Computed values

GGA-PBEsol run on Au2PdSn4 (C2/m), (010) facet, slab thickness = 8.3 Å finished: surface energy = 0.9 J m⁻²
PBEsol+DMFT run on MoCoPt14 (P4/mmm) finished: largest paramagnetic-state d-shell local moment at long times = 1.715 Bohr magnetons, max. d-shell μ_inst = 1.892 Bohr magnetons
HSE run on RuPt5Ag4Cu4 (P1) finished: electronic density of states near the Fermi level (within about 0.4 eV) = 0.427 states/eV per atom, enthalpy of mixing ΔH_mix from the C2/m end members Pt3Ag2Cu2 and Ru3Ag2Cu2 = 9.132 meV per atom
HSE run on AuCa2CuP2 (P-6m2), neutral Au-on-Ca antisite, 24-site supercell (remark: doubtful: the average over energy may be far from the value at the Fermi level itself, and can even change the other way) finished: electronic density of states near the Fermi level (within about 0.4 eV) = 0.087 states/eV per atom
GGA-PBEsol run on Al23Mn12Tl (Amm2) (remark: not the ground state) finished: electronic density of states near the Fermi level (within about 0.4 eV) = 0.544 states/eV per atom, spin polarization near EF = -31.36 %, maximum site-projected spin moment = 1.942 Bohr magnetons
evGW0@r2SCAN run on AlGa2InSb4 (P-4m2), neutral In-on-Al antisite, 32-site supercell finished: calculated largest Eg near the Fermi energy = 0.800 eV, calculated highest occupied to lowest unoccupied eigenvalue gap = 0.800 eV
GGA-PBEsol run on AgAl3Y4, (110)-oriented slab, ~10 Å thick, outermost Al replaced by In finished: electronic density of states near the Fermi level (within about 0.2 eV) = 0.764 states/eV per atom
GGA-PBEsol run on NbTa2, (10-10)-oriented slab, film thickness ~12 Å, {211}-oriented with respect to the parent cubic axes, Cr in place of the outermost Ta finished: net magnetic moment μ = 0.5 μB/atom
SG4 run on Ta2MoZn2 (P4/mbm) finished: mean atomic volume = 15 Å^3/atom
OFR2 run on A15 GeV3 (Pm-3n), vanadium-site Sn, sublattice concentration 1/24 finished: electronic density of states near the Fermi level (within about 0.4 eV) = 0.948 states/eV per atom
rVV10 run on 16H polytype of cadmium diiodide (P63mc) finished: mean atomic volume = 37 Å^3/atom [experiment: volume = 35.47 Å³/atom (diffraction)]
GGA-PBEsol run on In2Pd9Y (P4/mmm), neutral Pd-on-In antisite, 24-site supercell finished: electronic density of states near the Fermi level (within about 0.4 eV) = 0.860 states/eV per atom
r²SCAN run on Ga2MoNb2 (P4/mbm) finished: electronic density of states near the Fermi level (within about 0.2 eV) = 0.329 states/eV per atom
optB88-vdW run on AgInZr6 (Pm-3), In-site Ga, sublattice concentration 1/4 finished: electronic density of states near the Fermi level (within about 0.4 eV) = 1.012 states/eV per atom
MS0 run on Ge2LaO7Sc (C2), neutral O vacancy defect (site 2 of 4), supercell size: 33 atoms, reference: pure elements (remark: doubtful: it includes the strain energy of another functional's geometry) finished: formation energy = 4.0 eV
SCAN+rVV10 run on SrHg2In2 (I4/mmm), (100) surface, 4.6 Å film (remark: doubtful) finished: electronic density of states near the Fermi level (within about 0.2 eV) = 0.697 states/eV per atom
GGA-PBEsol run on SeSr3Te2 (P-3m1), neutral Se self-interstitial, supercell size: 24 atoms, reference: pure elements finished: formation energy = 1.2 eV
GGA-PBEsol run on Al2GaZr (P4/mmm), neutral Al vacancy defect, supercell size: 32 atoms, reference: pure elements (remark: doubtful) finished: formation energy = 0.7 eV
r2SCAN+SOC run on Ga2SnSr5 (Fmmm), neutral Ga vacancy defect, supercell size: 32 atoms, reference: pure elements (remark: doubtful: it includes the strain energy of another functional's geometry) finished: formation energy = 1.4 eV
SCAN+rVV10 run on Cs4RhO4 (I4/m), (100) surface, 17.2 Å film (remark: not the ground state) finished: maximum site-projected spin moment = 1.631 Bohr magnetons
GGA-PBEsol run on GaRh6Sc5 (Immm), (001) facet, slab thickness = 13.3 Å finished: surface energy = 1.9 J m⁻²
r²SCAN run on B4FeW7 (Amm2), distant pair (remark: doubtful: the cell, or its vacuum, may be too small for this result) finished: E(pair) − E(isolated defects) = 0.201 eV
GGA-PBEsol run on Cu4La3O2P4 (I4/mmm), neutral Cu-on-P antisite (4-fold site), 26-site supercell finished: electronic density of states near the Fermi level (within about 0.4 eV) = 0.181 states/eV per atom
HSE run on CNSc4 (C2/m) finished: calculated Eg = 0.0 eV
r²SCAN run on Lu2SiGeO7 (Cm) finished: elastic-constant Debye temperature TD = 433.2 K
optPBE-vdW run on AlAs2Ga (P-3m1), Ga-site Zn, sublattice concentration 1/9 (remark: doubtful: it includes the strain energy of another functional's geometry) finished: substitution energy = 0.1 eV
r²SCAN run on Fe4Ni3 (P-1) finished: electronic density of states near the Fermi level (within about 0.4 eV) = 0.680 states/eV per atom, spin polarization near EF = -60.17 %, maximum site-projected spin moment = 2.951 Bohr magnetons
MGGAC run on C2CsNa (Pbcm), neutral H in an interstitial position, 32-site supercell finished: total spin moment ms of the cell = 1 Bohr magnetons, maximum site-projected spin moment = 0.097 Bohr magnetons
SevenNet-l3i5 (machine-learned potential) run on Ag4InSr2Zn3 (P-4m2), neutral Zn-on-Ag antisite (site 2 of 3), supercell size: 30 atoms, reference: pure elements finished: formation energy = 0.0 eV
LDA run on TiN3Cl3 (P-1), neutral Cl vacancy (site 2 of 3), 28-atom cell, from the pure elements (remark: doubtful: it includes the strain energy of another functional's geometry) finished: formation energy = 2.9 eV
LMBJ run on Ca2MgO3 (P-3m1) finished: calculated largest Eg near the Fermi energy = 5.809 eV, calculated highest occupied to lowest unoccupied eigenvalue gap = 5.809 eV
r2SCAN+rVV10 run on GaHfPdRu (I-4m2), (100) facet, slab thickness = 6.3 Å finished: work function Φ = 4.3 eV